Calculated properties

Q: What does HSE06 give for monoclinic ScLi4TeBr5 in C2/m, monoclinic?
A: The volume is 24.8 Å³ per atom.

Task: estimate the r2SCAN+rVV10 result for hexagonal LuLa7 in P63/mmc, hexagonal.
Answer: volume 35.0 Å³ per atom

Q: What does r2SCAN+rVV10 give for cubic TaCeBaKO6 in F-43m, cubic?
A: The volume is 15.1 Å³ per atom.

Q: What does r²SCAN give for KBa4Mg2Al3Bi in P-6m2?
A: The volume is 35.4 Å³ per atom.

Task: estimate the r²SCAN result for CsCd4P3 in P4/mmm.
Answer: volume 26.4 Å³ per atom

Task: estimate the r2SCAN+rVV10 result for monoclinic PbSrBa in P21/m, monoclinic.
Answer: volume 41.2 Å³ per atom

Q: What does r²SCAN give for tetragonal Sn5K4 in I4mm, tetragonal?
A: The volume is 42.2 Å³ per atom.

Task: estimate the r²SCAN result for cubic Ba2LiNaF6 in Fm-3m, cubic.
Answer: volume 13.6 Å³ per atom

Task: estimate the r²SCAN result for monoclinic Sb4As3O16P in P21/m, monoclinic.
Answer: volume 14.9 Å³ per atom

Task: estimate the r²SCAN result for beta-PtTi.
Answer: volume 15.8 Å³ per atom
In the lab, it shows a volume of 16.26 Å³/atom (diffraction).

Task: estimate the r²SCAN result for trigonal BaBNF2 in P321, trigonal.
Answer: volume 15.8 Å³ per atom

Q: What does r2SCAN+rVV10 give for trigonal Mg2SrAs2 in P-3m1, trigonal?
A: The volume is 24.8 Å³ per atom.

Task: estimate the r²SCAN result for orthorhombic PtLu in Pnma, orthorhombic.
Answer: volume 20.7 Å³ per atom

Q: What does r2SCAN+rVV10 give for monoclinic Sn3CuMgP5 in C2, monoclinic?
A: The volume is 23.3 Å³ per atom.

Task: estimate the r2SCAN+rVV10 result for cubic SnAs in F-43m, cubic.
Answer: volume 32.0 Å³ per atom

Q: What does r2SCAN+D4 give for triclinic NbO2Br2 in P-1, triclinic?
A: The volume is 20.6 Å³ per atom.

Q: What does r²SCAN give for Ni3GaAl4Si in P3m1?
A: The volume is 14.5 Å³ per atom.

Task: estimate the r²SCAN result for tetragonal Ta4HoC5 in I4/m, tetragonal.
Answer: volume 11.8 Å³ per atom

Q: What does r2SCAN+rVV10 give for KSnSb in R-3m?
A: The volume is 36.1 Å³ per atom.
As measured, KSnSb (P63mc) has a volume of 35.89 Å³/atom (diffraction).

Task: estimate the PBEsol result for orthorhombic CdCaLi in Imm2, orthorhombic.
Answer: volume 24.9 Å³ per atom

Q: What does r2SCAN+rVV10 give for LaAcI2 in P-3m1?
A: The volume is 34.8 Å³ per atom.

Task: estimate the r²SCAN result for tetragonal Nb4ScC5 in I4/mmm, tetragonal.
Answer: volume 11.4 Å³ per atom

Task: estimate the r²SCAN result for rhombohedral SnSr3S4 in R3m, rhombohedral.
Answer: volume 27.5 Å³ per atom

Q: What does r2SCAN+rVV10 give for tetragonal CuRaSF in P4/nmm, tetragonal?
A: The volume is 19.9 Å³ per atom.

Q: What does PBEsol give for double perovskite DyBa2SbO6?
A: The volume is 14.8 Å³ per atom.
In experiments on it, the volume is 14.98 Å³/atom (diffraction).

Task: estimate the PBEsol result for cubic Rh2TiAs in Fm-3m, cubic.
Answer: volume 14.3 Å³ per atom

Task: estimate the r2SCAN+rVV10 result for tetragonal Cd2NF in I41/amd, tetragonal.
Answer: volume 14.2 Å³ per atom

Q: What does PBE give for trigonal NiMnAs2 in P-3m1, trigonal?
A: The volume is 15.0 Å³ per atom.

Q: What does r²SCAN give for orthorhombic CoSc2LiC4 in Immm, orthorhombic?
A: The volume is 10.6 Å³ per atom.

Q: What does r²SCAN give for cubic AlPtMo in F-43m, cubic?
A: The volume is 17.7 Å³ per atom.

Task: estimate the r²SCAN result for cubic PtCa3Sr in Pm-3m, cubic.
Answer: volume 37.4 Å³ per atom

Task: estimate the r2SCAN+rVV10 result for Cd3SnP2S2 in Pmc21.
Answer: volume 25.1 Å³ per atom